Task: estimate the DFT-PBE result for PdAuPb4 (space group I422) (-1.2% biaxial strain in the (001) plane).
Answer: volume 25.4 Å³/atom

Q: What does r2SCAN+D3(BJ) give for trigonal InGa3S4 (space group P3m1) (fixed InGa3Se4 cell)?
A: The calculated smallest direct gap is 1.080 eV.

Task: estimate the DFT-r2SCAN result for galena (lead sulphide) (space group Fm-3m).
Answer: lattice constant a 5.975 Å, density 7.451 g/cm³, mean distance to the nearest neighbour 2.987 Å, shortest distance from Pb to its first shell of neighbours 2.987 Å and longest distance from Pb to its first shell of neighbours 2.987 Å
Experiment gives it a = 5.936 Å (galena) and a density of 7.597 g/cm³ (galena, at STP).

Task: estimate the DFT-PBE result for YVO3 (space group Imma) (-1% uniaxial strain along [010]).
Answer: magnetic moment 0.40 μB/atom

Task: estimate the DFT-PBE result for WTaRh3Al7 (space group P312).
Answer: density 7.819 g/cm³, mean distance to the nearest neighbour 2.668 Å, lattice constant a 4.949 Å, lattice constant c 8.635 Å and mean distance from the Ta site to its 12 nearest neighbours 2.829 Å

Q: What does optB86b-vdW give for monoclinic IrRhCo2 (space group Cm)?
A: The density of states within about 0.2 eV of the Fermi level is 1.451 states/eV per atom, the mean Fermi velocity is 3.099 10⁵ m/s, the spin polarisation near the Fermi level is -4.47 % and the largest spin moment on one atom is 1.073 μB.

Q: What does DFT-PBE give for monoclinic CoAgSb4 (space group P2_1/c)?
A: The density is 7.814 g/cm³, the mean distance to the nearest neighbour is 2.558 Å, the lattice constant a is 6.615 Å, the lattice constant b is 6.569 Å, the lattice constant c is 6.397 Å and the β of the conventional cell is 91.53 °.

Task: estimate the PET-OMat-S (machine-learned potential) result for Mn2PtPd5 (space group P4/mmm).
Answer: lowest optical phonon at the zone centre (negative if imaginary) 96.46 cm⁻¹

Task: estimate the DFT-PBEsol result for cubic Li3VTe4 (space group Pm-3m).
Answer: density 4.723 g/cm³, mean distance to the nearest neighbour 2.947 Å, lattice constant a 5.893 Å and mean distance from the V site to its 6 nearest neighbours 2.947 Å

Q: What does DFT-r2SCAN give for trigonal silver aluminum disulfide (space group P3m1) (-1% [1-100] uniaxial strain) (remark: without LO-TO splitting)?
A: The highest zone-center phonon is 448 cm-1.

Q: What does PET-MAD-S 1.6 (machine-learned potential) give for orthorhombic OsSeTe (space group Pmn2_1)?
A: The lowest optical phonon at the zone centre (negative if imaginary) is 106.4 cm⁻¹.

Q: What does PET-OMat-S+D3(BJ) (machine-learned potential) give for tetragonal ZnSnO2 (space group P4mm)?
A: The volume is 16.6 Å³/atom.

Q: What does DFT-PBEsol give for TiVO4 (space group Cmmm) (on the lattice of CrVO4)?
A: The magnetic moment is 0.17 μB/atom.

Q: What does PBEsol+D3(BJ)-ATM give for thorianite (thorium oxide) (-1% (001) biaxial strain)?
A: The volume is 13.9 Å³/atom.
Experimentally, unstrained ThO2 (Fm-3m) has a volume of 14.63 Å³/atom (diffraction).

Q: What does PET-OMat-S (machine-learned potential) give for hexagonal TiMo3N4 (space group P-6m2) (+0.75% (0001) biaxial strain)?
A: The energy relative to the unstrained cell is 2.202 meV/atom and the mean in-plane stress, positive in tension is 4.617 GPa.

Task: estimate the DFT-PBEsol result for rhombohedral LiBrF6 (space group R-3).
Answer: elastic constant C33 60.41 GPa, elastic constant C44 3.60 GPa and Poisson's ratio (Hill average) 0.270

Q: What does DFT-PBE give for AgNS3 (space group R3c)?
A: The volume is 19.0 Å³/atom.

Q: What does DFT-PBE give for Si2GeO6 (space group C2) (-2% biaxial strain in the (001) plane) (remark: doubtful)?
A: The hole mass (harmonic mean over directions) is 3.944 m_e.

Task: estimate the HSEsol result for CdCl2 (space group R-3m).
Answer: calculated band gap 4.53 eV
Experiment gives CdCl2 (R-3m) a band gap of 6.4 eV (single crystal, near-normal-incidence reflectance).

Task: estimate the DFT-PBEsol result for monoclinic Li2VScO4 (space group P2/m).
Answer: magnetic moment 0.25 μB/atom

Task: estimate the HSE06@PBE result for tetragonal PbHfO2S (space group P4/mmm) (under 6 GPa).
Answer: calculated smallest direct gap 2.019 eV

Task: estimate the PBE+D3(BJ) result for trigonal Ga2PAs (space group P3m1) (under 4.5 GPa) (remark: without LO-TO splitting).
Answer: highest zone-center phonon 381 cm-1

Task: estimate the DFT-PBE result for HfWSe5 (space group Pmn21) (at 2.5 GPa).
Answer: lattice constant a 4.861 Å, lattice constant b 5.066 Å, lattice constant c 16.68 Å, density 6.122 g/cm³, mean distance to the nearest neighbour 2.436 Å and mean distance from the Se site to its first shell of neighbours 2.519 Å

Q: What does PBE+U give for rhombohedral cobaltous oxide (space group R3m) (-2% (0001) biaxial strain)?
A: The magnetic moment is 0.00 μB/atom.